First-principles data

Ba2NiP2 (I4/mmm) was studied in DFT (r2SCAN), where its spin polarisation near the Fermi level equals -67.22 % and its maximum local spin moment equals 1.008 μ_B. Bi2SSe2 (R3m) was studied in rev-vdW-DF2, where its E_form equals -0.4 eV atom⁻¹. TiTaIrRu5 (Pmm2) was studied in PET-OMat-S (machine-learned potential), where its bulk modulus B equals 250 GPa. Within PBEsol+DMFT, Mn2Co5Pt (P4mm) is found to have a highest long-lived on-site d-electron moment in the paramagnetic (PM) phase of 3.473 μ_B and a maximum instantaneous local moment of a d shell of 3.652 μ_B. Within HSE12, HfNiAgAl (F-43m) is found to have a C44 of 75.51 GPa and a ν (Hill average) of 0.376. Within LDA (VWN), Mo2WGe2 (P4/mbm) (lattice parameters set to Ti2WGe2 values) is found to have a DOS within ~0.2 eV of EF of 0.826 states/eV per atom. Within EAM (force field), L12 Ni3Fe is found to have a VRH shear modulus G of 69.89 GPa, a Young's modulus E in the Hill approximation of 182.9 GPa, a C11 of 202.1 GPa, a C12 of 137.8 GPa, a C44 of 116.8 GPa and a ν (Hill average) of 0.308. Experiment gives it a C11 of 246 GPa (298 K), a C12 of 148 GPa (298 K) and a C44 of 124 GPa (298 K). LaCuSi (P4/nmm) was studied in BEEF-vdW, where its V/N equals 21 Å³ per atom. Experimentally, LaCuSi (P63/mmc) has a volume of 21.41 Å³/atom (diffraction). Li2BaCrO4 (I-42m) (on the lattice of Li2SrCrO4) was studied in LC-ωPBE, where its calculated energy band gap equals 8.9 eV. Within r2SCAN+rVV10, Sc2SeO5 (Aem2) is found to have a calculated minimum direct band gap of 3.959 eV. GaB2P2Sb (P3m1) was studied in DFT (r2SCAN), where its E_form equals 0.0 eV atom⁻¹. Within DFT (LDA), HfSnS2Te2 (P-3m1) (remark: doubtful: it includes the strain energy of another functional's geometry) is found to have an E_form of -0.6 eV atom⁻¹.